DFT results

PtTiTe₄ in #10, under an applied pressure of 6 GPa; PBE+D3(BJ); density of states within about 0.2 eV of the Fermi level 0.594 states/eV per atom; largest spin moment on one atom 0.065 μB; spin polarisation near the Fermi level 9.15 %
RhP₄ in #71; DFT-LDA; calculated band gap 0.00 eV
Ge₃Si₃N₈ in #146; GGA-PBEsol; lowest optical phonon at the zone centre (negative if imaginary) 171.6 cm⁻¹
SnNbS₂Se₂ in #8, under +3.6% shear between [010] and [100]; r2SCAN+rVV10; calculated band gap 0.00 eV
AlGaAsSb in #156, uniaxial strain ∥ [11̄00]: +2.4%; PET-MAD-S 1.6 (machine-learned potential); energy relative to the unstrained cell 3.998 meV/atom; uniaxial stress, positive in tension 2.028 GPa
InAl2AsSb2 in Cm; HSE06@PBE; calculated band gap 1.18 eV
B20 OsSi; PET-OMat-S+D3(BJ) (machine-learned potential); volume 13.3 Å³/atom; vs lab value: volume = 13.22 Å³/atom (diffraction)
Mn₂Cd₄Se₃Te₃ in #6; PET-OMat-S+D3(BJ) (machine-learned potential) (remark: without LO-TO splitting); highest zone-center phonon frequency 215 cm-1
InGa2AlSb4 in R3m; r2SCAN meta-GGA; formation energy -0.23 eV/atom
TaNbCo6 in P-6m2, +2.4% uniaxial strain along [0001]; GGA-PBEsol; lattice constant a 5.069 Å; lattice constant c 4.191 Å; density 11.17 g/cm³; mean distance to the nearest neighbour 2.440 Å; shortest distance from Ta to its first shell of neighbours 2.536 Å; longest distance from Ta to its first shell of neighbours 2.599 Å
Fe₇Ge₄ in #187, (112̄0)-plane biaxial strain: -1%; GGA-PBE; strain normal to the (11-20) plane 0.823 %
zinc-blende BP in F-43m; PBE+D3; volume 11.6 Å³/atom; vs lab value: volume = 11.77 Å³/atom (diffraction)